DFT results

Ge (space group Pm-3m), at 10 GPa by PBE => bulk modulus B 116 GPa; vs observed: Ge (diamond, Fd-3m) at ambient pressure: bulk modulus = 75 GPa (single crystal, adiabatic)
rhombohedral ordered Cd₀.₂₅Zn₀.₇₅O (space group R3m, #160) by MACE-MPA-0 (machine-learned potential) => bulk modulus B 113 GPa
B11 AgZr by PBEsol => bulk modulus B 122 GPa
L12 La3In (space group Pm-3m) by PET-OMat-S (machine-learned potential) => bulk modulus B 37 GPa
KAs4O6I (space group P6/mmm) by PBEsol => bulk modulus B 37 GPa
tetragonal N₄PSc₅ (space group I4/m, #87) by PET-MAD-S 1.6 (machine-learned potential) => bulk modulus B 159 GPa
rhombohedral C₂SiZr (space group R3m, #160) by PET-OMat-S (machine-learned potential) => bulk modulus B 153 GPa
hexagonal C₂MoSi (space group P6₃mc, #186) by PET-OMat-S (machine-learned potential) => bulk modulus B 199 GPa
NbCo3 (space group Pm-3m), on the lattice of NbIr3 by PBEsol => bulk modulus B 70 GPa
orthorhombic F₆NaTlZn₂ (space group Pmm2, #25) by SevenNet-0 (machine-learned potential) => bulk modulus B 64 GPa
orthorhombic CoFeNi (space group Imm2, #44) by PET-OMat-S (machine-learned potential) => bulk modulus B 167 GPa; vs observed: CoFeNi (alloy, Fm-3m): bulk modulus = 177 GPa (from single-crystal sound velocities)
trigonal SeTe₂Zn₃ (space group P3m1, #156) by PBE => bulk modulus B 47 GPa
CaScSi (space group P4/nmm) by MACE-MPA-0 (machine-learned potential) => bulk modulus B 46 GPa
α-strontium disilicide by r2SCAN => bulk modulus B 63 GPa; vs observed: bulk modulus = 50.3 GPa (SrSi2 type)
monoclinic ordered Sn₀.₂Ge₀.₈Se (space group Cm, #8) by MACE-MPA-0 (machine-learned potential) => bulk modulus B 32 GPa
rhombohedral Br₆PbSn (space group R3, #146) by PBE+D3 => bulk modulus B 13 GPa